- tetragonal NiFe$_2$ [I4/mmm, no. 139]: PET-OMat-S (machine-learned potential) bulk modulus B 162 GPa; vs lab value: NiFe2 (alloy, Fm-3m): bulk modulus 101.6 GPa (298 K, adiabatic)
- cubic lead hafnate [Pm-3m, no. 221]: LDA bulk modulus B 193 GPa; vs lab value: PbHfO3 (orthorhombic perovskite, Pbam): bulk modulus 142 GPa
- orthorhombic NiCu$_4$Al$_7$ [Pmmm, no. 47]: MACE-MPA-0 (machine-learned potential) bulk modulus B 102 GPa
- cubic BaCa$_3$ [Fm-3m, no. 225]: PBEsol bulk modulus B 15 GPa
- La2ScFeO6 [R-3]: PET-OMat-S (machine-learned potential) bulk modulus B 134 GPa
- CsNO [Amm2]: LDA bulk modulus B 35 GPa
- tetragonal Ba$_2$HfTe$_4$ [I4/mmm, no. 139]: PBE bulk modulus B 39 GPa
- trigonal In$_4$Al$_2$N$_3$Sb$_3$ [P3m1, no. 156]: PET-OMat-S (machine-learned potential) bulk modulus B 55 GPa